| Formula | Symmetry | Case | Method | Remark | Result | expt. |
|---|---|---|---|---|---|---|
| TaNb3As4Se4 | C2 | - | HSE06 | - | calculated band gap 0.00 eV | - |
| Y4AuZn | P4/mmm | - | PBEsol | - | volume 25.4 Å^3/atom | - |
| calcium orthovanadate | C2/m | -2.25% strain along the [010] axis, no transverse cell relaxation | evGW@r2SCAN | - | calculated band gap 6.96 eV | unstrained Ca3V2O8 (R3c): optical gap 3.5 eV (fundamental absorption boundary, optical absorption) |
| LaY₂RhPd₂Ge₃ | Amm2 | - | r2SCAN | - | mass density 7.902 g/cm³; mean nearest-neighbour distance 2.749 Å; cell length a 3.899 Å; unit-cell parameter b 12.62 Å; lattice constant c 7.261 Å; mean distance d_avg of the 12 nearest atoms from the Ge site 3.033 Å | - |
| C₂H₄N₄ | P2₁/c | under 1 GPa pressure | CHGNet 0.3.0+D3(BJ) (machine-learned potential) | - | volume 9.5 Å^3/atom | C2H4N4 (P21/c) at ambient pressure: volume 8.89 Å³/atom (293 K, diffraction) |
| CsCl-type ruthenium aluminide | - | [001], [110] shear strain component = +3% | HSE06 | - | D(E) averaged from about 0.2 eV below to about 0.2 eV above EF 0.626 states/eV per atom; average vF 6.708 10⁵ m/s; elastic strain energy 5.444 meV per atom; τ 4.302 GPa | - |
| MgMnMo₂O₈ | P2 | -0.5% equibiaxial strain in (010) | PBEsol+U | - | maximum site-projected spin moment 4.536 Bohr magnetons | - |
| PdCoNiAuIn₆ | Pm | -1.5% equibiaxial strain in (001) | r2SCAN | doubtful | elastic strain energy 5.034 meV per atom | - |